Calculated properties

## CsCl-type AlNi, (111)-plane biaxial strain: +3%
EAM (force field) results
volume: 12 Å³/atom
lab value: unstrained AlNi (Pm-3m): volume 11.96 Å³/atom (diffraction)